Relaxed structures from a DFT study of Pd on Dy's site in Dy2O3 (Ia-3)

They can include metastable forms and reference structures, such as a clean host or a free molecule. Learned potentials proposed many of the starting structures, and made any amorphous part.

A periodic cell (Dy63O96Pd, charge -1, atomic moments summing to 1.9 μB), relaxed in r2SCAN:
160
Lattice="-10.5989 -10.5989 0 -10.5989 0 -10.5989 0 -10.5989 -10.5989" pbc="T T T"
O -12.13 -11.998 -20.123
O -14.853 -14.4 -19.826
O -17.261 -16.936 -19.691
Dy -13.587 -15.897 -18.553
Dy -12.877 -10.595 -18.58
Dy -15.892 -13.245 -18.204
Dy -10.593 -7.962 -18.219
O -17.264 -14.85 -17.387
O -14.523 -11.641 -17.394
O -9.217 -9.546 -17.378
O -16.935 -19.691 -17.261
O -14.85 -17.388 -17.264
O -11.634 -12.092 -17.259
O -19.69 -17.262 -16.936
O -14.394 -14.523 -16.944
O -12.083 -9.224 -16.927
Dy -13.245 -18.204 -15.892
Dy -15.89 -15.891 -15.89
Dy -18.553 -13.587 -15.896
Dy -13.244 -12.897 -15.902
Dy -10.594 -10.596 -15.901
Dy -7.945 -8.287 -15.895
O -14.399 -19.826 -14.853
O -17.388 -17.265 -14.85
O -12.092 -14.523 -14.853
O -14.402 -9.228 -14.852
O -9.099 -11.973 -14.85
O -11.641 -17.393 -14.523
O -16.944 -14.394 -14.522
O -14.853 -12.093 -14.523
O -9.549 -9.101 -14.519
O -11.641 -6.799 -14.525
O -14.522 -16.944 -14.394
O -19.826 -14.853 -14.399
O -9.228 -14.852 -14.402
O -11.968 -11.641 -14.397
O -6.672 -9.557 -14.399
Dy -15.896 -18.553 -13.587
Dy -10.6 -13.248 -13.591
Dy -12.911 -5.303 -13.252
Dy -18.204 -15.892 -13.245
Dy -12.897 -15.902 -13.244
Dy -13.591 -10.6 -13.248
Dy -8.292 -10.6 -13.247
Dy -2.978 -10.605 -13.236
Dy -10.595 -18.579 -12.877
Dy -5.302 -13.252 -12.911
Dy -15.902 -13.244 -12.897
Dy -10.598 -7.951 -12.905
O -11.997 -20.123 -12.129
O -9.224 -16.927 -12.083
O -14.523 -14.853 -12.093
O -17.259 -11.634 -12.092
O -6.679 -11.649 -12.097
O -11.969 -9.557 -12.095
O -9.225 -6.349 -12.098
O -11.641 -14.397 -11.968
O -20.123 -12.129 -11.997
O -9.557 -12.095 -11.969
O -14.849 -9.099 -11.973
O -4.271 -9.115 -11.973
O -6.345 -6.795 -11.969
O -11.651 -3.82 -11.98
O -3.82 -11.98 -11.652
O -12.092 -17.259 -11.634
O -17.394 -14.523 -11.641
O -6.799 -14.526 -11.641
O -14.397 -11.968 -11.64
O -9.102 -9.229 -11.641
O -12.096 -6.679 -11.649
Dy -7.962 -18.219 -10.594
Dy -10.596 -15.901 -10.594
Dy -13.248 -13.591 -10.599
Dy -18.58 -12.877 -10.595
Dy -7.95 -12.906 -10.598
Dy -15.901 -10.594 -10.596
Dy -10.598 -10.599 -10.599
Dy -5.296 -10.604 -10.601
Dy -13.247 -8.293 -10.6
Dy -2.618 -8.321 -10.602
Dy -7.95 -7.607 -10.598
Dy -10.602 -5.297 -10.604
Dy -5.299 -5.299 -10.599
Dy -13.235 -2.979 -10.604
O -12.095 -11.969 -9.557
O -6.8 -9.229 -9.557
O -14.399 -6.672 -9.557
O -3.804 -6.675 -9.557
O -9.106 -3.939 -9.564
O -9.101 -14.519 -9.549
O -17.378 -9.217 -9.546
O -9.546 -17.378 -9.217
O -14.852 -14.402 -9.228
O -16.927 -12.083 -9.225
O -6.348 -12.098 -9.225
O -11.64 -9.103 -9.229
O -1.074 -9.068 -9.2
O -9.557 -6.801 -9.229
O -11.973 -14.849 -9.099
O -9.228 -11.641 -9.103
O -3.938 -9.564 -9.106
O -14.519 -9.549 -9.101
O -6.674 -6.345 -9.105
O -11.973 -4.271 -9.115
O -9.2 -1.075 -9.068
Dy -10.6 -13.248 -8.292
Dy -5.296 -7.953 -8.301
Dy -15.895 -7.946 -8.287
Dy -10.602 -2.618 -8.321
Dy -18.219 -10.593 -7.962
Dy -12.905 -10.598 -7.95
Dy -8.3 -5.296 -7.954
Dy -2.994 -5.306 -7.953
Dy -8.287 -15.895 -7.946
Dy -7.607 -10.598 -7.95
Dy -10.598 -7.95 -7.607
Dy -5.301 -2.644 -7.611
O -14.525 -11.641 -6.799
O -9.229 -9.557 -6.801
O -11.969 -6.345 -6.795
O -1.371 -6.344 -6.798
O -6.675 -4.253 -6.803
O -9.556 -14.399 -6.672
O -11.648 -12.097 -6.679
O -6.344 -9.105 -6.675
O -4.253 -6.803 -6.675
O -9.557 -3.804 -6.675
O -6.795 -11.969 -6.346
O -12.098 -9.225 -6.348
O -9.105 -6.675 -6.345
O -3.81 -3.933 -6.347
O -6.797 -1.371 -6.344
Dy -13.252 -12.911 -5.303
Dy -10.604 -10.601 -5.296
Dy -5.299 -10.599 -5.299
Dy -7.953 -8.301 -5.296
Dy -2.644 -7.611 -5.301
Dy -10.598 -5.299 -5.299
Dy -5.307 -5.307 -5.307
Dy 0.001 -5.3 -5.299
Dy -7.953 -2.994 -5.306
Dy -5.298 0 -5.299
O -9.115 -11.973 -4.271
O -6.803 -6.675 -4.253
O -1.507 -3.936 -4.262
O -9.564 -9.106 -3.939
O -6.347 -3.81 -3.933
O -4.262 -1.507 -3.936
O -11.98 -11.652 -3.82
O -6.675 -9.557 -3.804
O -3.933 -6.347 -3.81
Dy -10.604 -13.235 -2.978
Dy -5.306 -7.953 -2.994
Dy -8.321 -10.602 -2.618
Dy -7.611 -5.301 -2.644
O -3.936 -4.262 -1.507
O -6.344 -6.798 -1.371
O -9.068 -9.2 -1.075
Dy -5.299 -5.3 0
Pd 0 0 0

A periodic cell (Dy63O96Pd, charge +1), relaxed in r2SCAN:
160
Lattice="-10.5989 -10.5989 0 -10.5989 0 -10.5989 0 -10.5989 -10.5989" pbc="T T T"
O -11.966 -11.889 -20.302
O -14.843 -14.386 -19.836
O -17.28 -16.949 -19.702
Dy -13.584 -15.886 -18.552
Dy -12.865 -10.62 -18.571
Dy -15.901 -13.246 -18.207
Dy -10.562 -7.957 -18.217
O -17.275 -14.849 -17.389
O -14.514 -11.641 -17.412
O -9.222 -9.557 -17.38
O -16.95 -19.702 -17.279
O -14.85 -17.389 -17.275
O -11.644 -12.1 -17.308
O -14.406 -14.526 -16.951
O -12.097 -9.229 -17.003
O -19.703 -17.279 -16.949
Dy -13.247 -18.207 -15.901
Dy -15.897 -15.897 -15.897
Dy -18.553 -13.583 -15.887
Dy -13.252 -12.91 -15.907
Dy -10.6 -10.6 -15.898
Dy -7.947 -8.292 -15.884
O -17.39 -17.274 -14.85
O -12.101 -14.532 -14.856
O -9.113 -11.971 -14.856
O -14.398 -9.231 -14.856
O -14.387 -19.836 -14.842
O -11.642 -17.412 -14.514
O -16.951 -14.405 -14.526
O -14.856 -12.1 -14.533
O -9.562 -9.107 -14.527
O -11.644 -6.798 -14.531
O -14.526 -16.95 -14.406
O -9.232 -14.856 -14.397
O -19.837 -14.842 -14.386
O -11.974 -11.645 -14.418
O -6.667 -9.554 -14.399
Dy -15.887 -18.552 -13.583
Dy -10.605 -13.251 -13.591
Dy -12.911 -15.906 -13.252
Dy -13.591 -10.604 -13.251
Dy -12.906 -5.312 -13.251
Dy -18.208 -15.901 -13.247
Dy -8.295 -10.599 -13.247
Dy -2.981 -10.636 -13.24
Dy -10.621 -18.57 -12.865
Dy -15.907 -13.252 -12.91
Dy -5.313 -13.251 -12.905
Dy -10.599 -7.95 -12.903
O -9.23 -17.003 -12.097
O -14.533 -14.856 -12.1
O -17.308 -11.643 -12.1
O -6.671 -11.636 -12.091
O -11.973 -9.555 -12.096
O -9.227 -6.341 -12.085
O -11.89 -20.3 -11.967
O -11.646 -14.418 -11.974
O -9.557 -12.096 -11.973
O -14.856 -9.112 -11.971
O -4.195 -9.1 -11.968
O -6.342 -6.8 -11.966
O -11.641 -3.818 -11.976
O -20.302 -11.966 -11.889
O -12.1 -17.307 -11.644
O -17.413 -14.514 -11.641
O -6.799 -14.531 -11.643
O -14.418 -11.974 -11.646
O -3.818 -11.975 -11.641
O -9.102 -9.225 -11.642
O -12.091 -6.671 -11.636
Dy -7.958 -18.217 -10.562
Dy -10.601 -15.897 -10.6
Dy -5.301 -15.897 -10.598
Dy -13.252 -13.591 -10.604
Dy -18.571 -12.865 -10.62
Dy -7.951 -12.902 -10.598
Dy -15.898 -10.6 -10.6
Dy -10.6 -10.599 -10.599
Dy -5.301 -10.597 -10.597
Dy -13.248 -8.294 -10.599
Dy -2.627 -8.332 -10.578
Dy -7.947 -7.607 -10.594
Dy -10.598 -5.3 -10.597
Dy -5.301 -5.299 -10.599
Dy -13.24 -2.98 -10.636
O -9.107 -14.526 -9.561
O -12.097 -11.972 -9.556
O -17.38 -9.221 -9.557
O -6.78 -9.223 -9.552
O -14.4 -6.666 -9.555
O -3.786 -6.684 -9.557
O -9.098 -3.89 -9.554
O -0.896 -9.23 -9.308
O -9.557 -17.379 -9.222
O -14.857 -14.397 -9.231
O -17.004 -12.097 -9.23
O -6.342 -12.085 -9.227
O -11.642 -9.101 -9.225
O -9.552 -6.779 -9.223
O -9.309 -0.895 -9.232
O -11.971 -14.856 -9.113
O -9.226 -11.642 -9.101
O -14.527 -9.561 -9.107
O -3.89 -9.554 -9.098
O -6.666 -6.342 -9.097
O -11.969 -4.194 -9.101
Dy -10.599 -13.248 -8.294
Dy -15.885 -7.946 -8.293
Dy -5.291 -7.946 -8.287
Dy -10.578 -2.627 -8.333
Dy -18.218 -10.561 -7.958
Dy -2.99 -5.297 -7.951
Dy -8.293 -15.884 -7.946
Dy -12.903 -10.598 -7.95
Dy -7.608 -10.593 -7.947
Dy -8.288 -5.291 -7.946
Dy -10.594 -7.946 -7.607
Dy -5.312 -2.645 -7.614
O -14.532 -11.643 -6.798
O -9.224 -9.552 -6.779
O -1.362 -6.355 -6.811
O -11.967 -6.341 -6.801
O -6.672 -4.247 -6.792
O -9.555 -14.399 -6.666
O -11.637 -12.091 -6.671
O -6.343 -9.097 -6.665
O -4.248 -6.792 -6.671
O -9.557 -3.785 -6.684
O -6.812 -1.361 -6.356
O -6.801 -11.966 -6.341
O -12.085 -9.226 -6.341
O -9.098 -6.665 -6.342
O -3.809 -3.923 -6.348
Dy -13.252 -12.905 -5.313
Dy -10.598 -10.597 -5.3
Dy -5.3 -10.598 -5.299
Dy -7.947 -8.287 -5.29
Dy -2.646 -7.614 -5.311
Dy -10.6 -5.298 -5.3
Dy -5.301 -5.3 -5.3
Dy -0.001 -5.299 -5.299
Dy -7.951 -2.99 -5.297
Dy -5.301 0 -5.299
O -9.101 -11.968 -4.194
O -6.792 -6.671 -4.247
O -1.496 -3.918 -4.248
O -9.555 -9.098 -3.89
O -6.348 -3.808 -3.923
O -4.249 -1.495 -3.919
O -11.976 -11.64 -3.818
O -6.685 -9.556 -3.785
O -3.923 -6.348 -3.808
Dy -10.637 -13.24 -2.98
Dy -5.297 -7.95 -2.99
Dy -8.333 -10.577 -2.627
Dy -7.615 -5.311 -2.646
O -3.919 -4.248 -1.495
O -6.356 -6.81 -1.361
O -9.231 -9.308 -0.896
Pd 0 0.001 0

A periodic cell (Dy63O96Pd, charge -3), relaxed in r2SCAN:
160
Lattice="-10.5989 -10.5989 0 -10.5989 0 -10.5989 0 -10.5989 -10.5989" pbc="T T T"
O -12.337 -12.147 -19.923
O -14.875 -14.424 -19.824
O -17.24 -16.911 -19.668
Dy -12.895 -10.57 -18.592
Dy -13.589 -15.898 -18.548
Dy -10.58 -7.994 -18.251
Dy -15.867 -13.232 -18.203
O -17.243 -14.839 -17.377
O -14.528 -11.624 -17.362
O -16.916 -19.666 -17.252
O -9.186 -9.537 -17.338
O -14.83 -17.368 -17.234
O -11.621 -12.095 -17.201
O -19.668 -17.249 -16.929
O -14.38 -14.509 -16.937
O -12.048 -9.232 -16.863
Dy -13.237 -18.201 -15.866
Dy -15.881 -15.877 -15.876
Dy -10.596 -15.899 -15.889
Dy -18.551 -13.59 -15.901
Dy -13.236 -12.879 -15.89
Dy -15.903 -10.602 -15.889
Dy -10.571 -10.6 -15.907
Dy -7.939 -8.276 -15.891
O -14.423 -19.82 -14.871
O -14.412 -9.228 -14.853
O -17.382 -17.241 -14.839
O -12.088 -14.513 -14.842
O -9.078 -11.981 -14.831
O -11.637 -17.365 -14.52
O -16.937 -14.377 -14.511
O -14.844 -12.085 -14.509
O -9.53 -9.098 -14.505
O -11.643 -6.811 -14.531
O -14.516 -16.935 -14.375
O -19.822 -14.886 -14.436
O -9.223 -14.853 -14.404
O -11.954 -11.635 -14.371
O -6.673 -9.554 -14.398
Dy -15.904 -18.55 -13.587
Dy -10.59 -13.246 -13.588
Dy -12.924 -5.313 -13.265
Dy -18.202 -15.861 -13.231
Dy -12.888 -15.889 -13.226
Dy -13.581 -10.591 -13.248
Dy -8.284 -10.602 -13.246
Dy -2.994 -10.589 -13.249
Dy -10.601 -18.568 -12.895
Dy -5.307 -13.263 -12.927
Dy -15.889 -13.233 -12.88
Dy -10.59 -7.952 -12.913
O -12.138 -19.934 -12.316
O -19.907 -12.405 -12.163
O -9.22 -16.873 -12.054
O -14.51 -14.849 -12.077
O -6.686 -11.67 -12.106
O -17.183 -11.61 -12.11
O -11.954 -9.557 -12.091
O -9.217 -6.357 -12.115
O -11.633 -14.372 -11.958
O -9.554 -12.093 -11.963
O -14.819 -9.08 -11.98
O -4.356 -9.143 -11.98
O -6.349 -6.78 -11.971
O -11.674 -3.828 -12.003
O -3.828 -11.997 -11.67
O -12.094 -6.685 -11.67
O -12.092 -17.207 -11.607
O -17.363 -14.514 -11.62
O -6.803 -14.529 -11.643
O -14.356 -11.962 -11.637
O -9.097 -9.231 -11.639
Dy -7.959 -18.226 -10.553
Dy -10.589 -15.897 -10.582
Dy -13.242 -13.589 -10.586
Dy -18.579 -12.885 -10.551
Dy -7.949 -12.911 -10.596
Dy -15.884 -10.579 -10.599
Dy -10.59 -10.599 -10.597
Dy -5.298 -10.619 -10.605
Dy -13.23 -8.288 -10.601
Dy -2.622 -8.311 -10.638
Dy -7.949 -7.605 -10.603
Dy -10.598 -5.288 -10.625
Dy -5.3 -5.296 -10.591
Dy -13.255 -2.995 -10.595
Pd -20.002 -10.338 -10.229
O -12.084 -11.965 -9.554
O -6.824 -9.238 -9.559
O -14.384 -6.671 -9.556
O -3.833 -6.678 -9.567
O -9.12 -3.974 -9.569
O -9.093 -14.502 -9.533
O -17.233 -9.139 -9.549
O -9.532 -17.337 -9.197
O -14.849 -14.407 -9.22
O -6.36 -12.115 -9.219
O -16.864 -12.044 -9.216
O -11.621 -9.105 -9.23
O -9.562 -6.816 -9.237
O -11.974 -14.836 -9.079
O -9.227 -11.639 -9.102
O -3.995 -9.595 -9.112
O -14.472 -9.536 -9.096
O -1.285 -8.894 -9.084
O -6.685 -6.352 -9.105
O -11.988 -4.363 -9.149
O -9.151 -1.268 -8.805
Dy -10.597 -13.245 -8.285
Dy -5.301 -7.969 -8.313
Dy -15.855 -7.931 -8.277
Dy -10.687 -2.653 -8.279
Dy -18.199 -10.54 -7.998
Dy -8.318 -5.3 -7.962
Dy -2.99 -5.333 -7.962
Dy -8.273 -15.886 -7.937
Dy -12.897 -10.597 -7.948
Dy -7.607 -10.604 -7.946
Dy -10.6 -7.948 -7.603
Dy -5.305 -2.638 -7.609
O -14.52 -11.643 -6.805
O -9.238 -9.564 -6.811
O -1.367 -6.353 -6.8
O -11.969 -6.345 -6.784
O -6.685 -4.26 -6.816
O -9.553 -14.397 -6.675
O -11.658 -12.105 -6.678
O -6.353 -9.11 -6.675
O -4.258 -6.819 -6.685
O -9.573 -3.836 -6.665
O -12.11 -9.217 -6.353
O -3.818 -3.951 -6.355
O -6.787 -11.975 -6.349
O -9.108 -6.687 -6.343
O -6.786 -1.372 -6.339
Dy -13.261 -12.925 -5.308
Dy -10.617 -10.602 -5.284
Dy -7.968 -8.323 -5.285
Dy -2.636 -7.624 -5.312
Dy -5.315 -5.32 -5.317
Dy -0.001 -5.321 -5.32
Dy -7.959 -2.989 -5.329
Dy -5.309 -0.002 -5.309
O -9.132 -11.975 -4.344
O -6.814 -6.688 -4.257
O -1.528 -3.972 -4.294
O -9.588 -9.115 -3.964
O -6.355 -3.82 -3.951
O -4.284 -1.525 -3.963
O -11.996 -11.672 -3.823
O -6.686 -9.574 -3.809
O -3.947 -6.361 -3.821
Dy -10.596 -13.274 -3.012
Dy -5.322 -7.965 -2.991
Dy -8.311 -10.671 -2.596
Dy -7.613 -5.31 -2.638
O -3.962 -4.287 -1.531
O -6.34 -6.798 -1.371
O -8.961 -9.079 -1.244
Dy -5.304 -5.31 -0.005

A periodic cell (Dy63O96Pd, charge -2, atomic moments summing to 1 μB), relaxed in r2SCAN:
160
Lattice="-10.5989 -10.5989 0 -10.5989 0 -10.5989 0 -10.5989 -10.5989" pbc="T T T"
O -12.179 -11.98 -20.075
O -14.85 -14.395 -19.833
O -17.254 -16.939 -19.692
Dy -13.579 -15.881 -18.556
Dy -12.888 -10.537 -18.581
Dy -15.876 -13.23 -18.211
Dy -10.609 -7.941 -18.188
O -17.251 -14.845 -17.4
O -14.514 -11.624 -17.386
O -9.209 -9.547 -17.38
O -16.926 -19.686 -17.257
O -14.843 -17.377 -17.264
O -11.618 -12.075 -17.258
O -19.674 -17.244 -16.921
O -14.386 -14.511 -16.946
O -12.066 -9.226 -16.839
Dy -13.241 -18.203 -15.887
Dy -15.886 -15.882 -15.893
Dy -18.55 -13.589 -15.909
Dy -13.229 -12.882 -15.913
Dy -10.582 -10.594 -15.901
Dy -7.941 -8.281 -15.898
Dy -10.598 -5.3 -15.897
O -14.4 -19.826 -14.855
O -12.09 -14.52 -14.854
O -17.384 -17.252 -14.849
O -9.087 -11.979 -14.834
O -14.416 -9.223 -14.844
O -11.631 -17.4 -14.52
O -16.934 -14.383 -14.525
O -14.837 -12.09 -14.526
O -9.537 -9.093 -14.515
O -11.647 -6.796 -14.515
O -14.517 -16.938 -14.397
O -19.819 -14.872 -14.433
O -9.227 -14.859 -14.401
O -11.958 -11.643 -14.389
O -6.67 -9.552 -14.4
Dy -15.898 -18.547 -13.591
Dy -10.597 -13.252 -13.588
Dy -13.583 -10.595 -13.25
Dy -18.202 -15.865 -13.243
Dy -12.887 -15.906 -13.243
Dy -8.29 -10.597 -13.246
Dy -2.98 -10.599 -13.224
Dy -12.919 -5.297 -13.248
Dy -10.593 -18.615 -12.865
Dy -5.308 -13.257 -12.914
Dy -15.883 -13.236 -12.897
Dy -10.594 -7.941 -12.907
O -19.855 -12.405 -12.191
O -12.042 -20.083 -12.133
O -9.227 -16.94 -12.073
O -14.508 -14.855 -12.091
O -6.694 -11.666 -12.105
O -17.192 -11.605 -12.09
O -11.963 -9.549 -12.095
O -9.224 -6.336 -12.104
O -11.627 -14.405 -11.963
O -9.562 -12.092 -11.967
O -14.834 -9.089 -11.969
O -4.317 -9.129 -11.986
O -6.351 -6.79 -11.975
O -11.666 -3.804 -11.991
O -3.834 -11.98 -11.657
O -12.099 -17.252 -11.634
O -17.353 -14.525 -11.638
O -6.806 -14.536 -11.643
O -14.365 -11.968 -11.641
O -9.104 -9.224 -11.64
O -12.092 -6.669 -11.646
Dy -7.966 -18.247 -10.597
Dy -10.599 -15.929 -10.585
Dy -13.241 -13.602 -10.597
Dy -18.546 -12.904 -10.593
Dy -7.958 -12.916 -10.599
Dy -15.882 -10.595 -10.589
Dy -10.599 -10.6 -10.598
Dy -5.315 -10.603 -10.608
Dy -13.239 -8.282 -10.598
Dy -2.652 -8.294 -10.605
Dy -7.956 -7.596 -10.601
Dy -10.598 -5.269 -10.612
Dy -5.3 -5.3 -10.598
Dy -13.232 -2.951 -10.601
O -9.105 -14.529 -9.551
O -12.093 -11.974 -9.557
O -6.833 -9.23 -9.556
O -14.392 -6.662 -9.553
O -3.845 -6.673 -9.559
O -9.099 -3.946 -9.563
O -17.364 -9.218 -9.541
O -9.532 -17.393 -9.207
O -14.847 -14.409 -9.222
O -16.88 -12.069 -9.212
O -6.364 -12.108 -9.228
O -11.635 -9.106 -9.23
O -9.571 -6.793 -9.235
O -11.974 -14.862 -9.093
O -9.234 -11.65 -9.102
O -4.006 -9.593 -9.107
O -14.504 -9.532 -9.093
O -6.69 -6.343 -9.106
O -11.97 -4.258 -9.124
O -9.156 -1.115 -9.065
O -1.342 -8.793 -9.007
Dy -10.603 -13.257 -8.29
Dy -5.314 -7.962 -8.3
Dy -15.89 -7.942 -8.283
Dy -10.605 -2.583 -8.332
Dy -18.218 -10.599 -7.973
Dy -12.907 -10.601 -7.951
Dy -8.311 -5.292 -7.954
Dy -2.995 -5.333 -7.954
Dy -8.279 -15.901 -7.95
Dy -7.614 -10.603 -7.946
Dy -10.601 -7.946 -7.61
Dy -5.3 -2.651 -7.606
O -14.527 -11.646 -6.797
O -9.239 -9.555 -6.808
O -11.97 -6.339 -6.795
O -1.378 -6.326 -6.764
O -6.681 -4.26 -6.8
O -9.551 -14.403 -6.682
O -11.661 -12.105 -6.683
O -6.36 -9.108 -6.671
O -4.264 -6.814 -6.672
O -9.567 -3.798 -6.677
O -6.781 -11.974 -6.353
O -12.111 -9.218 -6.363
O -9.107 -6.677 -6.343
O -3.814 -3.946 -6.348
O -6.798 -1.372 -6.342
Dy -13.256 -12.917 -5.3
Dy -10.615 -10.603 -5.297
Dy -5.299 -10.599 -5.298
Dy -7.968 -8.315 -5.284
Dy -2.647 -7.609 -5.289
Dy -10.598 -5.3 -5.298
Dy -5.312 -5.316 -5.304
Dy -7.957 -2.995 -5.31
Dy -5.299 -0.001 -5.299
O -9.132 -11.971 -4.358
O -6.812 -6.686 -4.252
O -1.523 -3.954 -4.276
O -9.58 -9.123 -3.939
O -6.355 -3.821 -3.934
O -4.271 -1.513 -3.94
O -11.989 -11.651 -3.818
O -6.683 -9.573 -3.811
O -3.947 -6.352 -3.797
Dy -10.588 -13.256 -3.009
Dy -5.321 -7.968 -2.986
Dy -8.309 -10.661 -2.617
Dy -7.618 -5.317 -2.64
O -3.943 -4.259 -1.505
O -6.347 -6.803 -1.364
O -9.018 -9.218 -1.123
Dy -5.299 -5.3 0.001
Pd -0.001 -0.001 -0.001

A periodic cell (Dy63O96Pd, atomic moments summing to 1 μB), relaxed in r2SCAN:
160
Lattice="-10.5989 -10.5989 0 -10.5989 0 -10.5989 0 -10.5989 -10.5989" pbc="T T T"
O -11.973 -11.918 -20.266
O -14.844 -14.382 -19.837
O -17.282 -16.944 -19.702
Dy -13.588 -15.883 -18.553
Dy -12.857 -10.62 -18.6
Dy -15.901 -13.243 -18.208
Dy -10.569 -7.963 -18.237
O -17.277 -14.842 -17.386
O -14.515 -11.635 -17.419
O -9.216 -9.542 -17.389
O -16.933 -19.69 -17.263
O -14.853 -17.38 -17.273
O -11.647 -12.101 -17.303
O -19.707 -17.275 -16.953
O -12.091 -9.232 -17.008
O -14.408 -14.519 -16.947
Dy -13.254 -18.2 -15.897
Dy -15.903 -15.891 -15.896
Dy -18.556 -13.578 -15.878
Dy -13.251 -12.898 -15.914
Dy -10.594 -10.602 -15.919
Dy -7.946 -8.287 -15.896
O -14.407 -19.824 -14.854
O -12.098 -14.519 -14.861
O -9.105 -11.972 -14.865
O -14.397 -9.231 -14.86
O -17.401 -17.261 -14.85
O -11.653 -17.389 -14.523
O -16.952 -14.397 -14.52
O -14.857 -12.099 -14.53
O -9.56 -9.109 -14.533
O -11.644 -6.804 -14.536
O -14.532 -16.938 -14.402
O -9.228 -14.857 -14.396
O -19.84 -14.839 -14.383
O -11.972 -11.636 -14.421
O -6.676 -9.552 -14.401
Dy -15.903 -18.545 -13.591
Dy -10.602 -13.244 -13.6
Dy -12.913 -15.888 -13.251
Dy -13.591 -10.602 -13.253
Dy -8.295 -10.603 -13.253
Dy -12.906 -5.312 -13.253
Dy -18.213 -15.891 -13.239
Dy -2.996 -10.606 -13.247
Dy -10.633 -18.555 -12.885
Dy -5.302 -13.256 -12.909
Dy -15.918 -13.24 -12.899
Dy -10.598 -7.955 -12.909
O -12.024 -20.106 -12.159
O -9.221 -16.971 -12.083
O -14.536 -14.845 -12.099
O -17.308 -11.634 -12.083
O -6.674 -11.648 -12.098
O -11.971 -9.559 -12.095
O -9.23 -6.35 -12.092
O -11.646 -14.393 -11.976
O -9.558 -12.096 -11.975
O -14.846 -9.104 -11.973
O -4.27 -9.104 -11.969
O -6.348 -6.79 -11.971
O -11.643 -3.825 -11.974
O -20.256 -12.004 -11.881
O -12.105 -17.254 -11.636
O -17.407 -14.515 -11.635
O -6.798 -14.533 -11.643
O -14.412 -11.97 -11.647
O -3.813 -11.977 -11.641
O -9.1 -9.229 -11.645
O -12.094 -6.68 -11.646
Dy -7.972 -18.223 -10.571
Dy -10.599 -15.889 -10.605
Dy -13.253 -13.589 -10.6
Dy -18.571 -12.871 -10.573
Dy -7.952 -12.904 -10.601
Dy -15.896 -10.594 -10.597
Dy -10.599 -10.599 -10.598
Dy -5.302 -10.604 -10.601
Dy -13.246 -8.293 -10.597
Dy -2.627 -8.327 -10.625
Dy -7.946 -7.609 -10.598
Dy -10.599 -5.309 -10.592
Dy -5.3 -5.3 -10.598
Dy -13.226 -2.975 -10.627
O -9.104 -14.518 -9.551
O -12.099 -11.969 -9.553
O -17.385 -9.221 -9.557
O -6.786 -9.228 -9.551
O -14.4 -6.665 -9.555
O -3.792 -6.683 -9.563
O -9.093 -3.943 -9.562
O -0.942 -9.194 -9.317
O -9.555 -17.373 -9.224
O -14.85 -14.408 -9.227
O -16.928 -12.093 -9.228
O -6.352 -12.094 -9.225
O -11.64 -9.102 -9.223
O -9.552 -6.804 -9.222
O -11.968 -14.848 -9.106
O -9.227 -11.639 -9.102
O -3.89 -9.563 -9.115
O -14.524 -9.55 -9.099
O -6.662 -6.354 -9.099
O -11.977 -4.227 -9.114
O -9.174 -1.092 -9.038
Dy -10.6 -13.243 -8.289
Dy -5.279 -7.958 -8.299
Dy -15.896 -7.942 -8.288
Dy -10.565 -2.643 -8.312
Dy -18.202 -10.592 -7.951
Dy -2.985 -5.307 -7.959
Dy -8.293 -15.886 -7.944
Dy -12.903 -10.595 -7.944
Dy -7.607 -10.595 -7.945
Dy -8.285 -5.309 -7.946
Dy -10.596 -7.953 -7.597
Dy -5.295 -2.652 -7.607
O -14.522 -11.645 -6.796
O -9.226 -9.562 -6.777
O -1.358 -6.359 -6.815
O -11.97 -6.341 -6.802
O -6.666 -4.259 -6.796
O -9.555 -14.394 -6.661
O -11.638 -12.088 -6.665
O -6.34 -9.099 -6.668
O -4.246 -6.801 -6.678
O -9.546 -3.809 -6.675
O -6.801 -11.967 -6.338
O -12.093 -9.226 -6.333
O -9.1 -6.679 -6.336
O -3.797 -3.936 -6.348
O -6.792 -1.374 -6.343
Dy -13.252 -12.911 -5.302
Dy -10.604 -10.595 -5.278
Dy -5.299 -10.599 -5.299
Dy -7.946 -8.299 -5.284
Dy -2.642 -7.62 -5.32
Dy -10.6 -5.3 -5.299
Dy -5.295 -5.307 -5.301
Dy -0.001 -5.3 -5.299
Dy -7.944 -2.998 -5.301
Dy -5.3 0 -5.299
O -6.789 -6.679 -4.25
O -9.107 -11.966 -4.19
O -1.492 -3.923 -4.244
O -9.55 -9.097 -3.894
O -6.344 -3.818 -3.925
O -4.265 -1.507 -3.935
O -11.982 -11.656 -3.809
O -6.682 -9.563 -3.779
O -3.92 -6.356 -3.811
Dy -10.629 -13.235 -2.96
Dy -5.296 -7.955 -2.99
Dy -8.34 -10.578 -2.598
Dy -7.61 -5.315 -2.645
O -3.917 -4.254 -1.495
O -6.354 -6.816 -1.361
O -9.225 -9.28 -0.931
Dy -5.3 -5.3 0
Pd 0 0 0
